Calculated properties

* HfSTe, freestanding sheet, biaxially strained in-plane by +2%: PBE electron affinity 4.59 eV
* cotunnite (PbCl$_2$), (010)-oriented surface, 6.7 Å thick film: PBEsol electron affinity 4.54 eV
* rhombohedral InSbSe$_3$ (space group R3m, rhombohedral), freestanding sheet, 1L: vdW-DF-cx (remark: doubtful) electron affinity 4.68 eV
* Mg3Cd3S3Te2Se (space group P31m), (10-10) surface, 13.0 Å film: RPBE electron affinity 3.74 eV
* monoclinic InSe, freestanding sheet, number of layers: 4: HSE06 electron affinity 3.88 eV [experiment: InSe (layered, R3m): electron affinity 4.45 eV (few layers)]
* rhombohedral GaIn$_4$As$_2$Sb$_3$ (space group R3m, rhombohedral), (11$\bar{2}$0)-oriented surface, 4.4 Å thick film: PBE electron affinity 3.47 eV
* BiSb$_3$Se$_4$Te$_2$, freestanding sheet: HSE06 electron affinity 4.55 eV
* ilmenite-type NbLiO$_3$ (space group R$\bar{3}$, rhombohedral), (11$\bar{2}$0)-oriented surface, 10.4 Å thick film: HSE06@PBE electron affinity 2.59 eV [experiment: NbLiO3 (R3c): electron affinity 1.5 eV]
* BaCeO3 (space group Pnma), (001) surface, 12.4 Å film: r2SCAN+D4 electron affinity 3.03 eV
* hexagonal diamond Sn (space group P63/mmc), (0001) surface, 3.8 Å film, hydrogen-capped: PBE electron affinity 4.17 eV
* trigonal MoSSe (space group P$\bar{3}$m1, trigonal), freestanding sheet, number of layers: 2: r²SCAN electron affinity 3.74 eV
* rhombohedral ordered Mg$_{0.5}$Zn$_{0.5}$Te (space group R3m, rhombohedral), (11$\bar{2}$0)-oriented surface, 8.8 Å thick film: MS2 electron affinity 3.26 eV